PET-MAD-S 1.6 (machine-learned potential) run on lead zirconium indium nitride Pb3Zr3In2N2 (P-4m2) (remark: without LO-TO splitting) finished: maximum zone-center phonon frequency (no LO-TO splitting) = 534 cm-1
PBEsol run on Ga2MgGeN4 (Pmm2), (001)-plane biaxial strain: +2% (remark: without LO-TO splitting) finished: maximum zone-center phonon frequency (no LO-TO splitting) = 743 cm-1
GFN1-xTB (tight binding) run on SnSi4Ge5 (I-4m2) (remark: without LO-TO splitting) finished: maximum zone-center phonon frequency (no LO-TO splitting) = 344 cm-1
PET-OMat-S (machine-learned potential) run on β-quartz SiO2, (0001)-plane biaxial strain: +1.5% (remark: without LO-TO splitting) finished: maximum zone-center phonon frequency (no LO-TO splitting) = 1149 cm-1 [experiment: unstrained SiO2 (P42/mnm): highest zone-centre phonon 966.2 cm⁻¹ (Raman)]